DFT results

Task: estimate the SevenNet-l3i5 (machine-learned potential) result for PdAu2In4 (space group R-3m).
Answer: GH 11.02 GPa, VRH Young's modulus 31.37 GPa, c11 76.79 GPa, c12 62.09 GPa, c13 60.44 GPa and c33 98.00 GPa

Task: estimate the PET-OMAD-S (machine-learned potential) result for tetragonal thallium indium selenide (space group I4/mcm, no. 140).
Answer: GH 14.76 GPa, VRH Young's modulus 37.69 GPa, c11 46.01 GPa, c12 17.44 GPa, c13 13.78 GPa and c33 75.69 GPa
As measured, TlInSe2 (I4/mcm) has a C11 of 42.11 GPa (single crystal, ultrasonic pulse-echo overlap), a C12 of 12.59 GPa (single crystal, ultrasonic pulse-echo overlap), a C13 of 8.93 GPa (single crystal, ultrasonic pulse-echo overlap) and a C33 of 83.54 GPa (single crystal, ultrasonic pulse-echo overlap).

Task: estimate the MACE-MPA-0 (machine-learned potential) result for tetragonal CdIn₂GeSb₄ (space group I4̄2m, no. 121).
Answer: GH 16.09 GPa, VRH Young's modulus 42.85 GPa, c11 57.74 GPa, c12 37.17 GPa, c13 35.31 GPa and c33 51.36 GPa

Task: estimate the SG4 result for CsRbHg4As2 (space group Pmm2).
Answer: GH 5.42 GPa, VRH Young's modulus 14.88 GPa, isotropic Poisson ratio (VRH) 0.371, vL (polycrystal) 1.871 km/s, transverse wave speed cT in a polycrystalline solid 0.846 km/s and elastic Debye temperature θD 89.40 K

Q: What does EAM (force field) give for cubic TiTaMoCo (space group F4̄3m, no. 216)?
A: The GH is 49.48 GPa, the VRH Young's modulus is 134.7 GPa, the c11 is 190.6 GPa, the c12 is 147.2 GPa, the c44 is 85.03 GPa and the isotropic Poisson ratio (VRH) is 0.361.

Q: What does PET-MAD-S 1.6 (machine-learned potential) give for Zn2OS (space group I-42d)?
A: The GH is 37.85 GPa, the VRH Young's modulus is 101.8 GPa, the c11 is 133.3 GPa, the c12 is 94.49 GPa, the c13 is 96.27 GPa and the c33 is 140.5 GPa.

Task: estimate the PET-MAD-S 1.6 (machine-learned potential) result for 2H-gallium(III) antimonide.
Answer: GH 31.39 GPa, VRH Young's modulus 77.68 GPa, c11 94.89 GPa, c12 32.47 GPa, c13 19.34 GPa and c33 111.6 GPa
In the lab, GaSb (zincblende, F-43m) shows a shear modulus of 35.4 GPa (isotropic polycrystal average) and a Young's modulus of 88 GPa (isotropic polycrystal average).

Q: What does rev-vdW-DF2 give for HfZrSeO5 (space group Pm)?
A: The GH is 33.60 GPa, the VRH Young's modulus is 86.56 GPa and the isotropic Poisson ratio (VRH) is 0.288.

Q: What does vdW-DF2 give for rhombohedral carbon oxysulfide (COS) (space group R3m, no. 160)?
A: The GH is 3.88 GPa, the VRH Young's modulus is 10.07 GPa, the c11 is 11.96 GPa, the c12 is 6.10 GPa and the c13 is 1.98 GPa.

Task: estimate the MACE-MPA-0 (machine-learned potential) result for hexagonal Gd₆CoTe₂ (space group P6̄2m, no. 189).
Answer: GH 28.25 GPa, VRH Young's modulus 73.12 GPa, c11 88.35 GPa, c12 39.47 GPa, c13 44.37 GPa and c33 102.3 GPa

Q: What does MACE-MPA-0 (machine-learned potential) give for Pt3Cu7 (space group Amm2)?
A: The GH is 56.09 GPa, the VRH Young's modulus is 150.9 GPa, the isotropic Poisson ratio (VRH) is 0.345, the vL (polycrystal) is 4.268 km/s, the transverse wave speed cT in a polycrystalline solid is 2.077 km/s and the elastic Debye temperature θD is 294.3 K.

Task: estimate the MACE-MPA-0 (machine-learned potential) result for orthorhombic Nb₄Cu (space group Fmmm, no. 69).
Answer: GH 43.57 GPa, VRH Young's modulus 119.9 GPa, isotropic Poisson ratio (VRH) 0.376, vL (polycrystal) 5.108 km/s, transverse wave speed cT in a polycrystalline solid 2.277 km/s and elastic Debye temperature θD 296.3 K